First-principles data

crystal & space group & system & measured & method & remark & result \\
\hline
AlGaIn2Se4 & P1 & - & - & DFT (LDA) & doubtful: it relaxed to a cell whose proportions differ from the given one's by over 8% & hole mass (harmonic mean over directions) 0.493 m_e; highest zone-centre vibration of the computed cell 374.8 cm⁻¹ \\
CaF6NaRb2 & Fm-3m & at a pressure of 12 GPa & - & DFT-PBEsol & doubtful: a missing or small moment may come from starting with too little spin, or none & calculated band gap 0.0 eV \\
Mg2AsP3 & C2 & - & - & rVV10 & - & energy of formation -0.4 eV/atom \\
AuCuHf2 & P4/mmm & - & - & hybrid DFT (HSE06) & - & calculated band gap 0.0 eV \\
Cu2CdGeS3Se & Cm & - & - & DFT (r2SCAN) & - & energy of formation -0.5 eV/atom \\
GaInLa2 & P4/mmm & - & - & DFT-PBEsol & - & bulk modulus 56 GPa \\
BrI2Sc & C2/m & - & - & rVV10 & doubtful & hole mass (harmonic mean over directions) 0.722 m_e \\
C15 Cr2Ti & - & - & - & OFR2 & - & density of states within about 0.4 eV of the Fermi level 0.637 states/eV per atom \\
Sc3AlSi2 & Immm & +3.38% shear strain between [100] and [010] & - & DFT (r2SCAN) & - & lowest optical phonon at the zone centre (negative if imaginary) 152.0 cm⁻¹ \\
Li2Na2O4Sn & C2/m & -1.5% uniaxial deformation along [100] & - & DFT (r2SCAN) & - & lattice constant a 10.77 Å; lattice constant b 3.192 Å; lattice constant c 7.736 Å; density 3.843 g/cm³; mean distance to the nearest neighbour 2.035 Å; shortest distance from Sn to its first shell of neighbours 2.047 Å \\
Zr8SnGe3 & I4mm & - & - & HSE12s & - & calculated band gap 0.0 eV \\
CdRh2Zn & Fm-3m & - & - & DFT-PBEsol & without LO-TO splitting & top optical phonon 219 cm-1 \\
yttrium diboride & Cmcm & - & YB2 (P6/mmm): volume 12.12 Å³/atom (diffraction) & DFT (r2SCAN) & - & volume 14 Å³/atom \\
bismuth oxyselenide & I4/mmm & sheared by +1.5% between the [001] and [110] axes & - & PBE0 & without LO-TO splitting & top optical phonon 439 cm-1 \\
BeCd5Se2Te4 & P3m1 & - & - & PET-OMat-S (machine-learned potential) & - & volume 32 Å³/atom \\
As2HfRu2 & I4/mmm & in the unit cell of HfRu2P2 & - & MS-PBEl & - & density of states within about 0.2 eV of the Fermi level 0.325 states/eV per atom \\